When BaSrCa2Sb2O (I4mm) (-2.4% biaxial strain in the (001) plane) is calculated with DFT-PBEsol, the calculated band gap is 0.42 eV.

When PbGe2Si2 (R3m) is calculated with SevenNet-l3i5 (machine-learned potential), the K$_{0}$ is 52 GPa.

We ran MS2 on tetragonal HfNiAl$_{5}$ (P4/mmm, tetragonal) and found that its volume per atom is 15.9 Å³/atom.

When Zn3GaN4 (P-43m) is calculated with hybrid DFT (HSE06), the formation energy from the elements is 0.54 eV per atom.

We ran HLE17 on monoclinic K$_{2}$ThSnSe$_{2}$S$_{2}$ (P2/m, monoclinic) (remark: doubtful) and found that its directional harmonic mean hole mass ⟨1/m$_{h}$*⟩⁻¹ is 0.801 m_0.

When orthorhombic MgCr$_{2}$O$_{5}$ (Cmcm, orthorhombic) (constrained to the MgV$_{2}$O$_{5}$ lattice) is calculated with DFT (r2SCAN), the density of states N(E) averaged over approximately E$_{F}$ ± 0.4 eV is 0.303 states/eV per atom, the spin polarization ratio near the Fermi energy is 100 % and the highest spin magnetic moment among all atomic sites is 1.692 μB.

We ran hybrid DFT (HSE06) on CrB2 (P63/mmc) and found that its softest optical mode frequency at q = 0 (negative if unstable) is 164.4 cm^-1.

We ran PET-OMAD-S+D3(BJ) (machine-learned potential) on rhombohedral BiAlSe$_{3}$ (R3m, rhombohedral) and found that its polycrystalline shear modulus in the Voigt-Reuss-Hill approximation is 25.75 GPa, its VRH-averaged elastic modulus E is 66.32 GPa, its single-crystal elastic constant C11 is 94.62 GPa, its single-crystal elastic constant C12 is 40.00 GPa, its single-crystal elastic constant C13 is 31.58 GPa and its single-crystal elastic constant C33 is 76.84 GPa.

We ran MVS on trigonal LaGeTaO$_{6}$ (P$\bar{3}$1c, trigonal) (remark: doubtful) and found that its directional harmonic mean hole mass ⟨1/m$_{h}$*⟩⁻¹ is 4.986 m_0.

When Ga4PN3 (Pm-3m) is calculated with hybrid DFT (HSE06) (remark: doubtful: the cell and its end members may not have kept one structure), the mixing energy relative to GaN and GaP in the Fm$\bar{3}$m structure is 435.6 meV atom⁻¹.

When rhombohedral Sn$_{2}$SSe (R$\bar{3}$m, rhombohedral) is calculated with AM05, the volume per atom is 25.7 Å³/atom.

We ran DFT (r2SCAN) on orthorhombic LaGaO$_{3}$ (biaxial ε$_{∥}$ = +1.5%, (001) plane) and found that its softest optical mode frequency at q = 0 (negative if unstable) is 77.36 cm^-1, its average high-frequency dielectric constant is 4.630 and its long-wavelength refractive index n$_{∞}$ averaged over polarisation directions is 2.152.

When orthorhombic ScPt$_{2}$In (Cmcm, orthorhombic) is calculated with DFT-PBEsol, the softest optical mode frequency at q = 0 (negative if unstable) is 65.19 cm^-1, the EPC constant λ is 0.362 and the 300 K electron mean free path is 7.325 nm.

We ran AM05 on cubic Hg$_{3}$CdTe$_{4}$ (P$\bar{4}$3m, cubic) and found that its volume per atom is 34.8 Å³/atom.

When monoclinic Hg$_{2}$CdSeTe$_{2}$ (Cm, monoclinic) is calculated with HSEsol, the calculated minimum vertical band gap is 0.180 eV.

When WIn2AsO8 (Cmmm) (on the lattice of WIn2SbO8) is calculated with hybrid DFT (HSE06), the density of states N(E) averaged over approximately E$_{F}$ ± 0.4 eV is 0.088 states/eV per atom.

We ran hybrid DFT (HSE06) on CrN (P-62m) and found that its magnetic moment is 0.67 μ_B/atom.

When Ti3Au (P4/mmm) is calculated with EAM (force field) (remark: doubtful: it relaxed to a cell whose proportions differ from the given one's by over 8%; without LO-TO splitting), the highest optical phonon frequency at Γ is 257 cm^-1.

When unstrained Li (Im-3m) is measured, the plasma energy is 6.4 eV (by fitting optical data) and the plasma energy is 6.4 eV (Drude fit to optical data). When body-centered cubic Li (+2.4% [001] uniaxial strain, lateral dimensions fixed) is calculated with DFT (r2SCAN), the density of states N(E) averaged over approximately E$_{F}$ ± 0.2 eV is 0.441 states/eV per atom, the average Fermi velocity is 9.309 10⁵ m/s, the polarization-averaged intraband plasma energy is 6.910 eV, the bare in-plane plasma frequency ω$_{p}$,ab is 6.915 eV, the ω$_{p}$ ∥ c is 6.899 eV and the ρ$_{0λ}$ averaged over transport directions is 9.804 10⁻¹⁶ Ω m².

When ordered ZrS0.5Se0.5Te (P3m1) (constrained to the Mo2SSeTe2 lattice) is calculated with HSE06+D3(BJ), the calculated band gap is 0.00 eV.

When monoclinic Rb$_{2}$CaThSe$_{4}$ (P2/m, monoclinic) is calculated with PBEsol+SOC (remark: doubtful: it includes the strain energy of another functional's geometry), the formation energy from the elements is -1.65 eV per atom.

We ran r2SCANh on orthorhombic Mg$_{3}$ZnO$_{4}$ (Pmmm, orthorhombic) (biaxial ε$_{∥}$ = -1.2%, (001) plane) and found that its calculated minimum vertical band gap is 5.375 eV.

When orthorhombic CaScCuTe$_{3}$ (Cmcm, orthorhombic) is calculated with DFT (r2SCAN), the CBM effective mass is 0.69 m_0.

We ran DFT (r2SCAN) on SrCaAl4O8 (F-43m) and found that its CBM effective mass is 0.37 m_0.

We ran LMBJ on tetragonal MgHgSn$_{2}$P$_{4}$ (I$\bar{4}$, tetragonal) and found that its CBM effective mass is 0.12 m_0.

We ran DFT (r2SCAN) on hexagonal MnAu$_{5}$ (P$\bar{6}$2m, hexagonal) and found that its softest optical mode frequency at q = 0 (negative if unstable) is 49.79 cm^-1.

When cubic Hf$_{4}$Au$_{4}$InGa$_{3}$ (P$\bar{4}$3m, cubic) (under 4 GPa pressure) is calculated with DFT (r2SCAN), the softest optical mode frequency at q = 0 (negative if unstable) is 84.70 cm^-1.

When tetragonal GaAl$_{4}$N$_{5}$ (I$\bar{4}$, tetragonal) is calculated with HSE06+BSE, the refractive index n at 589 nm with electron-hole interaction is 2.230.

When Ag2B2TeS2Se (C2) (+1.2% biaxial strain in the (001) plane) is calculated with DFT (r2SCAN), the volume per atom is 18.8 Å³/atom.

We ran GFN1-xTB (tight binding) on tetragonal Ag$_{3}$CuCl$_{4}$ (I$\bar{4}$2m, tetragonal) (biaxial ε$_{∥}$ = +3.6%, (100) plane) and found that its volume per atom is 25.8 Å³/atom.

In experiments on Y2O3 (Ia-3), the formation enthalpy is -1907 kJ/mol (298 K). We ran DFT-PBEsol on rhombohedral Y$_{2}$O$_{3}$ (R$\bar{3}$c, rhombohedral) and found that its formation energy from the elements is -3.65 eV per atom.

When tetragonal La$_{2}$Cr$_{2}$O$_{3}$Se$_{2}$ (I4/mmm, tetragonal) (constrained to the La$_{2}$Cr$_{2}$O$_{3}$S$_{2}$ lattice) is calculated with DFT (r2SCAN), the mean nearest-neighbor separation is 2.329 Å and the mean Se-site bond distance (CN = 4) is 2.697 Å.